Computed values

| compound | symmetry | case | functional | volume [Å3/atom] | measured |
|---|---|---|---|---|---|
| TlAcO₃ | P2₁/m | - | DFT (r2SCAN) | 19.5 | - |
| zinc-blende GaSb | F-43m | - | HSE06+D3 | 27.6 | - |
| Ni3Al7 | Im-3m | - | DFT (r2SCAN) | 14.3 | - |
| Sc₂₁N₁₁ | R3 | NM calculation | DFT (r2SCAN) | 15.7 | - |
| Zr₅Te | C2/m | - | DFT (r2SCAN) | 22.9 | - |
| LaPSe₄ | P2₁/m | - | rev-vdW-DF2 | 28.4 | - |
| LiBiO2 | Ibam | - | r²SCAN+rVV10 | 14.0 | volume = 14.51 Å³/atom (diffraction) |
| LaCd₃As₃ | Cmcm | - | DFT (r2SCAN) | 26.4 | - |
| delta-titanium(III) nitride | - | - | DFT (r2SCAN) | 9.5 | volume = 9.51 Å³/atom (diffraction) |
| TlTiTaO₅ | Pnma | - | hybrid DFT (HSE06) | 14.7 | - |
| TiWRe₂ | Fm3̄m | - | DFT (LDA) | 14.6 | - |
| Ga₂SnTe | I4̄2d | - | HSE06+D3 | 28.7 | - |
| La3AgSn3 | C2/m | - | DFT (r2SCAN) | 29.8 | - |
| Sc₃₀Ti₆N₃₆H | P1 | NM calculation | DFT (r2SCAN) | 10.9 | - |
| AgCuHgSnS₄ | I4̄ | - | DFT (r2SCAN) | 22.9 | - |
| Zr₃₅Ti₃₆NbAl₃₆ | R3̄m | - | DFT (r2SCAN) | 18.5 | - |